Crystal	Space group	Method	Remark	Result	experiment
GeBi2Te4	R-3m	rVV10	-	volume 33.9 Å^3/atom	volume 29.61 Å³/atom (diffraction)
Ca2TiMnO6	P4/mmm	revPBE	not the ground state	magnetization M 0.30 μB/atom	-